Simulation summary

Compound	Symmetry	Case	expt.	Theory	Remark	Result
ZnHg3Te4	Amm2	-	-	HSE06	-	calculated smallest direct gap 0.455 eV
NbHf3CN3	Pmmm	on the lattice of Hf3ZrCN3	-	LDA	-	calculated band gap 0.00 eV
rock-salt barium oxide	Fm-3m	+0.5% biaxial strain in the (110) plane	unstrained BaO (Fm-3m): band gap = 3.95 eV	DD-r²SCANH	-	calculated band gap 4.18 eV
Al3GaBP5	R3m	-1% biaxial strain in the (0001) plane	-	r2SCAN	-	strain normal to the (0001) plane 0.460 %
HfV3Al2C2	P3m1	-	-	PBEsol	-	elastic constant C33 304.8 GPa; elastic constant C44 138.6 GPa; Poisson's ratio (Hill average) 0.200; longitudinal speed of sound in a polycrystal 7.128 km/s; transverse speed of sound in a polycrystal 4.365 km/s; elastic Debye temperature 613.5 K
ilmenite-type magnesium metasilicate	-	-	-	rigid-ion Morse (force field)	-	lowest optical phonon at the zone centre (negative if imaginary) 194.7 cm⁻¹
rubidium oxide	P-3m1	-	-	WC	doubtful: it includes the strain energy of another functional's geometry	energy relative to the Fm-3m structure 11.63 meV/atom
FeB-type TiSi	Pnma	-	-	HSE06	-	density of states within about 0.2 eV of the Fermi level 0.206 states/eV per atom
barium ruthenium rhodium germanide (Ba2RuRhGe2)	P-4m2	-1% uniaxial strain along [100]	-	PBEsol+DMFT	-	largest lasting moment of a d shell in the paramagnet 0.058 μB; largest instantaneous moment of a d shell 1.430 μB; mass enhancement of the quasiparticles 1.043
cyclohexasulfur (sulfur)	-	at 2 GPa	S (R-3) at ambient pressure: volume = 23.56 Å³/atom (183 K, diffraction)	vdW-DF3-opt1	-	volume 19.8 Å³ per atom
cesium hexafluoroiodate(V)	R-3	-2% biaxial strain in the (10-10) plane	-	G0W0+BSE	-	binding energy of the lowest direct exciton 2.213 eV; energy of the lowest bright exciton 5.120 eV; refractive index at 589 nm with excitons 1.606
Hf2CSe	R3m	-	-	HSE06	-	calculated band gap 0.00 eV
CaNi3B	P4mm	-	-	HSEsol	without LO-TO splitting	top optical phonon 520 cm⁻¹
potassium tantalum nitride (KTaN2)	I-42d	-	-	PBEsol	-	static permittivity 11.9
SrCo3Al2 intermetallic	P6/mmm	-	-	PBEsol+DMFT	-	calculated band gap 0.00 eV
Al3In2P4Sb	R3m	-	-	PBEsol	-	elastic constant C13 38.67 GPa; elastic constant C33 135.5 GPa; elastic constant C44 31.02 GPa; Poisson's ratio (Hill average) 0.282; Vickers hardness (empirical estimate) 5.384 GPa; longitudinal speed of sound in a polycrystal 5.522 km/s
WTiS2Te2	P-6m2	+2% uniaxial strain along [11-20]	-	r²SCAN+rVV10	-	volume 22.6 Å³ per atom
Zn2STe	P-4m2	-	-	HSE06	-	calculated smallest direct gap 1.933 eV
SbSO	I4/mmm	+1% uniaxial strain along [110]	-	HSE06	doubtful	calculated band gap 0.34 eV
Pb2Sn2SeS2Te	Cm	-	-	LDA	doubtful: it includes the strain energy of another functional's geometry	energy of mixing from Pb2Sn2S3Te and Pb2Sn2Se3Te in the Cm structure -1.483 meV/atom
magnesium indium tin nitride (MgIn2SnN4)	I-42m	-	-	HSE12s	-	volume 14.5 Å³ per atom
HfZrCr3Mo	R3m	-	-	PBEsol	-	density of states within about 0.4 eV of the Fermi level 0.757 states/eV per atom; shear modulus (Hill average) 64.81 GPa; Young's modulus (Hill average) 175.5 GPa; highest zone-centre vibration of the computed cell 355.7 cm⁻¹; energy of mixing from HfZrCr4 and HfZrMo4 in the F-43m structure 16.60 meV/atom; Poisson's ratio (Hill average) 0.354
AgInTe2	I-42d	-	volume = 33.02 Å³/atom (diffraction)	HISS+SOC	-	volume 33.8 Å³ per atom
Lu2Al2GaN5	R-3m	-3.6% uniaxial strain along [1-100]	-	PBEsol	-	lowest optical phonon at the zone centre (negative if imaginary) 58.53 cm⁻¹; mean electronic relative permittivity 8.080; long-wavelength refractive index (mean over directions) 2.843